Computed values

Formula  Symmetry  System  Method  Remark  Result  experimental value
Al3InP4  P-4m2, no. 115  at 1 GPa  r2SCAN  without LO-TO splitting  highest optical phonon frequency at Γ 467 cm^-1  -
Pd2MoTa  Cmmm, no. 65  -  PBEsol  -  ν_VRH 0.306; aggregate compressional wave velocity VP 5.393 km s⁻¹; polycrystalline transverse sound velocity 2.853 km s⁻¹; elastic Debye temperature θD 383.0 K  -
TaP  P-62m, no. 189  -  HSE06  -  density of states N(E) averaged over approximately EF ± 0.2 eV 0.275 states/eV per atom  -
LiPtIn2  Fm-3m  -  PBEsol  -  min. optical phonon freq. at Γ (imag. as negative) 112.5 cm^-1; electron-phonon mass enhancement parameter λ 0.523; conduction-electron mean free path at 300 K 11.52 nm  -
InCu4Mn  F-43m, no. 216  -  PBEsol+SOC  -  density of states N(E) averaged over approximately EF ± 0.2 eV 0.348 states/eV per atom; largest on-site spin moment 3.847 μ_B; maximum on-site orbital magnetic moment (absolute value) 0.010 μ_B  InCu4Mn (P63mc): ordered moment 4.5 μB (for Mn, at 22 K, by neutron diffraction)
MgCd3SeTe3  R3m, no. 160  -  PBEsol  -  average electron effective mass 0.07 m0  -
HgMgS2  R3m, no. 160  at 2 GPa  HSE06  -  theoretical band gap Eg 1.73 eV  -
Ba5Te3SSe  Cm, no. 8  under +5.4% shear between [001] and [010]  r2SCAN  -  theoretical band gap Eg 1.92 eV  -
SnZrTe  P4/nmm, no. 129  -  r2SCAN  -  E_f -0.79 eV atom⁻¹  -
Li6S2Se  I4/mmm  +1.5% biaxial strain in the (001) plane  r2SCAN  -  a-axis length 4.152 Å; c-axis length 17.28 Å; calculated density 2.059 g/cm3; mean NN distance 2.514 Å; minimum distance from S to its nearest neighbors 2.506 Å; distance from S to its farthest first-shell neighbor 2.510 Å  -
RuTaSi  Cmcm, no. 63  -  MACE-MPA-0 (machine-learned potential)  -  min. optical phonon freq. at Γ (imag. as negative) 83.20 cm^-1  -
TaC  Cmcm, no. 63  fixed TaB cell  r2SCAN  -  density of states N(E) averaged over approximately EF ± 0.2 eV 0.479 states/eV per atom; average band velocity magnitude at EF 6.536 10⁵ m/s; Drude plasma energy ħω_p averaged over directions 7.393 eV; directionally averaged resistivity–mean free path product 6.738 10⁻¹⁶ Ω m²  unstrained TaC (Fm-3m): plasma energy 7.9 eV (fit to optical phase data)
SnHfSi2O8  Cmmm  -  PBEsol  -  cell volume per atom 10.0 A^3/atom  -
Mg2SiO4  Cmc21  at 5 GPa  r2SCAN+D3(BJ)  -  min. optical phonon freq. at Γ (imag. as negative) 110.2 cm^-1; average high-frequency dielectric constant 3.061; n∞ (orientational average) 1.749  Mg2SiO4 (forsterite) at ambient pressure: refractive index 1.67 (at 589 nm, single value for birefringent crystal)
VSe  P63/mmc, no. 194  -2.4% equibiaxial strain in (0001), other strain components zero  HSE06  not the ground state  largest on-site spin moment 2.710 μ_B; strain energy Es 13.94 meV/atom; average in-plane stress (σxx + σyy)/2 (tensile > 0) -5.039 GPa  -
Al4CdP4Te  R3m, no. 160  under uniaxial strain of +2% in the [11-20] direction, other dimensions fixed  r2SCAN  -  mean NN distance 2.430 Å; minimum distance from P to its nearest neighbors 2.392 Å; distance from P to its farthest first-shell neighbor 2.496 Å  -
Ca2GeSi  Amm2, no. 38  -  r2SCAN-L  -  density of states N(E) averaged over approximately EF ± 0.2 eV 0.415 states/eV per atom; average band velocity magnitude at EF 3.521 10⁵ m/s  -
ScAlSi2O7  C2  -  r2SCAN  -  average electron effective mass 2.16 m0  -
PbCuAsO4  P-1, no. 2  ε_biax = +0.75% in the (001) plane  HSE06  doubtful: a label or description may not fit the structure that was computed  theoretical band gap Eg 3.28 eV  -
InHg2RbSe4  I222, no. 23  -  r2SCAN  -  average electron effective mass 0.28 m0  -
Zn2LiNaK2O4  Cm, no. 8  -  PBEsol  without LO-TO splitting  highest optical phonon frequency at Γ 586 cm^-1  -
LuSbO4  I41/a, no. 88  fixed LaSbO4 cell  MACE-MPA-0 (machine-learned potential)  -  min. optical phonon freq. at Γ (imag. as negative) 33.75 cm^-1  -
Ir4P4Te3S  R3, no. 146  ε_biax = +1.5% in the (0001) plane  HISS  -  theoretical Eg (direct) 2.702 eV; strain energy Es 8.064 meV/atom; average in-plane stress (σxx + σyy)/2 (tensile > 0) 4.811 GPa  -
Sc3SeS2  Cmcm, no. 63  -  PBEsol  -  E_f -1.87 eV atom⁻¹  -
Ga2Ni2ScLa  P-3m1, no. 164  -  PBEsol  -  density of states N(E) averaged over approximately EF ± 0.2 eV 0.797 states/eV per atom; shear modulus (VRH average) 18.53 GPa; Young's modulus E in the Hill approximation 52.19 GPa; elastic stiffness constant C11 169.6 GPa; elastic stiffness constant C12 98.63 GPa; elastic stiffness constant C13 57.75 GPa  -
Sn3Rh3Zr3Li2Na  Imm2, no. 44  at 6 GPa  PBEsol  -  cell volume per atom 16.1 A^3/atom  -
AlCd2LiSe4  I-4, no. 82  -  SevenNet-l3i5 (machine-learned potential)  -  elastic stiffness constant C44 19.07 GPa; ν_VRH 0.329; aggregate compressional wave velocity VP 3.540 km s⁻¹; polycrystalline transverse sound velocity 1.789 km s⁻¹; elastic Debye temperature θD 200.0 K  -
HgSnSe2  P63mc, no. 186  -  HSE06  -  theoretical band gap Eg 0.64 eV  -
Ga2SiS  I-42d, no. 122  -  PBEsol  -  static εr 15.7  -
Cs2H2SSe  Pm, no. 6  fixed Rb2H2SSe cell  revPBE0  -  theoretical Eg (direct) 4.946 eV  -
BVO4  I-4, no. 82  -  HSEsol  -  theoretical band gap Eg 4.66 eV  -
Ni4CaS4O4  C2/m, no. 12  -  PBEsol  -  cell volume per atom 13.2 A^3/atom  -